DFT results

PdPtSbPb (No. 156) was studied in GGA-PBEsol, where its atomic volume equals 21.0 Å^3/atom.
Within GGA-PBE, ordered Si0.5Ge2.5N4 (No. 6) is found to have an atomic volume of 12.5 Å^3/atom.
spinel CuGa2O4 (Fd-3m) was studied in GGA-PBEsol (remark: not the ground state), where its atomic volume equals 10.4 Å^3/atom.
Within GGA-PBE, TiTaN2 (No. 44) (under biaxial strain of +1% in the (010) plane) is found to have an atomic volume of 10.6 Å^3/atom.
Within GGA-PBEsol, Pb4Au (No. 227) is found to have an atomic volume of 31.9 Å^3/atom.
ordered Ge0.5Si0.5O2 (No. 173) was studied in rigid-ion Morse (force field) (remark: doubtful), where its atomic volume equals 18.9 Å^3/atom.
Within MACE-MPA-0 (machine-learned potential), MnFe2 (C2/m) (-1.2% uniaxial strain along [001]) is found to have an atomic volume of 10.6 Å^3/atom.
Sb2S2Te (No. 139) (P = 4.5 GPa) was studied in GGA-PBE, where its atomic volume equals 23.9 Å^3/atom.
Within GGA-PBE, CdSrOTe (No. 63) is found to have an atomic volume of 25.2 Å^3/atom.
PbMgO2 (No. 99) was studied in PBE+D3(BJ), where its atomic volume equals 16.8 Å^3/atom.
SiIn (No. 216) was studied in GGA-PBE, where its atomic volume equals 28.4 Å^3/atom.
Within GGA-PBE, delta-WN (No. 187) is found to have an atomic volume of 10.3 Å^3/atom. In experiments on it, the volume is 10.23 Å³/atom (diffraction).